Computed values

When Hg$_3$Zn$_5$S$_6$Se$_2$ (P3m1) is calculated with Stillinger-Weber (force field), the mean atomic volume is 22.4 Å3/atom. Measurements on K2PtI6 (P4/mnc) find an optical gap of 1.36 eV (powder). We ran rSCAN on K$_2$PtI$_6$ (P4/mnc) and found that its calculated E$_g$ (direct) is 1.044 eV. When Fr₃RbK₂Bi₂ (P3m1) is calculated with r²SCAN (remark: doubtful: the gap is so narrow that the bands may be crossed or inverted), the calculated energy band gap is 0.07 eV. We ran PET-OMat-S (machine-learned potential) on Co$_3$Pb$_2$Al (I4/mmm) and found that its elastic stiffness coefficient c$_{11}$ is 129.5 GPa, its elastic stiffness coefficient c$_{12}$ is 89.57 GPa, its elastic stiffness coefficient c$_{13}$ is 64.64 GPa, its elastic stiffness coefficient c$_{33}$ is 143.9 GPa and its elastic stiffness coefficient c$_{44}$ is -37.77 GPa. We ran vdW-DF2 on Mn$_3$FePd$_4$ (P2/m) and found that its density of states N(E) averaged over approximately E$_F$ ± 0.2 eV is 0.688 states/eV per atom, its spin polarisation near the Fermi level is -54.31 % and its maximum spin magnetic moment on a single atom is 3.732 μB. When CeIr3B (Pm-3m) is calculated with DFT-LDA, the mean atomic volume is 14.7 Å3/atom. When Co$_3$Ru$_2$ (P4/mmm) is calculated with PBEsol+SOC, the magnetic moment per atom is 0.72 μ_B/atom. We ran r²SCAN on Co10NiPtAl4 (Imm2) (-3% uniaxial strain along [100]) (remark: doubtful: the cells may be in different spin or electronic states, so their differences needn't come from the stated change) and found that its density of states N(E) averaged over approximately E$_F$ ± 0.4 eV is 0.899 states/eV per atom, its spin polarisation near the Fermi level is -67.20 % and its maximum spin magnetic moment on a single atom is 1.640 μB. We ran r²SCAN on bromoform (CHBr$_3$) (P6$_3$) (at a pressure of 4.5 GPa) and found that its calculated energy band gap is 3.67 eV. We ran MACE-MPA-0 (machine-learned potential) on RhCo3Ag (R3m) and found that its ΔE$_f$ is 0.23 eV per atom. When CoRuAl (I4mm) is calculated with revTPSS, the mean atomic volume is 12.4 Å3/atom. We ran SevenNet-l3i5 (machine-learned potential) on CsAgAu$_2$Se$_2$ (C2/c) and found that its bulk elastic modulus is 7 GPa. When Tl2MnF4 (I4/mmm) (on the lattice of Cs2MnF4) is calculated with HSE, the magnetic moment per atom is 0.71 μ_B/atom. We ran r²SCAN on LaPt$_2$Ni (P4/mmm) and found that its bulk elastic modulus is 142 GPa. We ran HSE on Fe3Co3Cu4 (P3m1) and found that its magnetic moment per atom is 1.49 μ_B/atom. When A15 Ta$_3$Sn (under uniaxial strain of +2% in the [111] direction) is calculated with PET-OMat-S (machine-learned potential), the strain energy E$_s$ is 1.917 meV/atom and the tension-positive uniaxial stress is 1.738 GPa.